DFT results

## Tl2SCl6 in Immm, same cell size and shape as K2SCl6
HISS results
computed bandgap energy: 3.18 eV

## CsNaZn2P2 in P-3m1
PET-OMat-S (machine-learned potential) results
shear modulus (VRH average): 26.34 GPa
Young's modulus E in the Hill approximation: 64.55 GPa
second-order elastic constant C11: 117.3 GPa
second-order elastic constant C12: 33.45 GPa
second-order elastic constant C13: 10.64 GPa
second-order elastic constant C33: 48.98 GPa

## SrMgOTe in P63mc
r²SCAN results
frequency of the lowest Γ-point optical mode (negative values denote imaginary frequencies): 52.96 1/cm
direction-averaged optical dielectric constant: 4.426
direction-averaged n(0): 2.104
birefringence n_∥ − n_⊥ relative to the optic axis: -0.133

## MnP-type platinum monosilicide, [001] axis strained uniaxially by -2%
r2SCAN+SOC results
cell volume per atom: 14.9 Å³/atom
measured: unstrained PtSi (Pnma): volume 14.95 Å³/atom (diffraction)

## HgRhF6 in R-3
HSE results
cell volume per atom: 15.1 Å³/atom

## Sc3InS6 in R3
HSE results
CBM effective mass: 0.72 m_e

## Li4AgAu3S4 in C2/m
GGA-PBEsol results
remark: without LO-TO splitting
highest phonon wavenumber at q = 0 (without LO–TO splitting): 403 1/cm

## chalcopyrite AgTlSe2 in I-42d, under biaxial strain of -1.5% in the (100) plane
GGA-PBEsol results
frequency of the lowest Γ-point optical mode (negative values denote imaginary frequencies): 24.32 1/cm

## anti-CdI2-type Ti2O in P-3m1
vdW-DF2 results
cell volume per atom: 12.9 Å³/atom

## gallium bismide in P4/nmm, same cell size and shape as InBi
sX-LDA results
electronic density of states near the Fermi level (within about 0.4 eV): 0.329 states/eV per atom

## TaIr in Cmcm
optB88-vdW results
cell volume per atom: 16.6 Å³/atom
measured: TaIr (Pmma): volume 15.47 Å³/atom (diffraction)

## LaYMo2N6 in Amm2, under biaxial strain of -1.5% in the (010) plane
TPSS results
computed bandgap energy: 0.74 eV

## SrBi2O4 in C2/m
rVV10 results
remark: without LO-TO splitting
highest phonon wavenumber at q = 0 (without LO–TO splitting): 627 1/cm

## MgZnTe2 in P-4m2, under biaxial strain of -0.75% in the (001) plane
GGA-PBEsol results
E(ε) − E(0): 0.535 meV atom⁻¹
mean in-plane stress σ_∥ (positive = tensile): -0.378 GPa

## TiAg2 in P6/mmm
r²SCAN results
electronic density of states near the Fermi level (within about 0.4 eV): 0.779 states/eV per atom
maximum zone-centre phonon frequency ω_max of the modelled cell: 203.6 1/cm

## BaSr2CaSe4 in Cmmm, +1.5% (010) biaxial strain, out-of-plane dimension fixed
r²SCAN results
mean NN distance: 3.100 Å
minimum first-shell distance around Sr: 3.146 Å
distance from strontium to the furthest atom in its first coordination sphere: 3.191 Å

## NbVMo in P3m1
GGA-PBEsol results
frequency of the lowest Γ-point optical mode (negative values denote imaginary frequencies): 194.9 1/cm
phonon-limited in-plane resistivity ρ_ab at 300 K: 11.89 μΩ cm
c-axis electron-phonon resistivity at 300 K: 11.95 μΩ cm
electron-phonon coupling constant λ: 0.527
electronic MFP λ_e (T = 300 K): 5.442 nm

## Cd3Zn2SeSTe3 in Cm
GGA-PBEsol results
computed bandgap energy: 0.53 eV

## tetragonal potassium azide
evGW0@PBEsol results
computed bandgap energy: 7.45 eV

## Ag2CdSnSe2Te2 in Fmm2
TASK results
reciprocal of the direction-averaged inverse hole effective mass: 0.197 m_e

## Ta2VCo2Ni in C2/m
r²SCAN results
frequency of the lowest Γ-point optical mode (negative values denote imaginary frequencies): 108.6 1/cm

## Pb2Sn2SSe3 in Pmm2, -1.5% uniaxial strain along [010]
GGA-PBEsol results
frequency of the lowest Γ-point optical mode (negative values denote imaginary frequencies): -78.06 1/cm

## Na3LuBr6 in R3, same cell size and shape as Na3LuCl6
r²SCAN results
remark: without LO-TO splitting
highest phonon wavenumber at q = 0 (without LO–TO splitting): 235 1/cm

## V4MoW3 in Fmmm
optB86b-vdW results
remark: doubtful: it includes the strain energy of another functional's geometry
ΔE_mix vs. Cmmm VMo and Cmmm VW: 1.268 meV atom⁻¹

## BaSn2 in Pnma
LDA results
remark: doubtful: the gap is so narrow that the bands may be crossed or inverted
computed smallest valence-to-conduction band gap at the same k-point: 0.373 eV

## GaBNP in Pmc21
r²SCAN results
formation energy per atom: -0.39 eV/atom

## Sn3Si11 in I-4m2
r²SCAN results
cell length a: 4.007 Å
lattice parameter c: 40.01 Å
crystal density: 3.438 g cm⁻³
mean NN distance: 2.425 Å

## NaPbSb in P4/nmm
PET-OMat-S (machine-learned potential) results
shear modulus (VRH average): 2.66 GPa
Young's modulus E in the Hill approximation: 7.66 GPa
second-order elastic constant C11: 23.55 GPa
second-order elastic constant C12: 17.57 GPa
second-order elastic constant C13: 20.50 GPa
second-order elastic constant C33: 34.41 GPa

## dicopper telluride in C2/m
rVV10 results
computed bandgap energy: 0.00 eV
measured: Cu2Te (phase not stated): optical gap 1.04 eV (approximate value, optical)

## WVS3Se in P3m1
r2SCAN+D3(BJ) results
cell volume per atom: 18.3 Å³/atom

## ZnHgS2 in Pmn21, under biaxial strain of -0.75% in the (001) plane
r²SCAN results
remark: without LO-TO splitting
highest phonon wavenumber at q = 0 (without LO–TO splitting): 331 1/cm

## Cd2HgS2Te in Imm2
revTPSS results
remark: doubtful: the gap is so narrow that the bands may be inverted
CBM effective mass: 0.05 m_e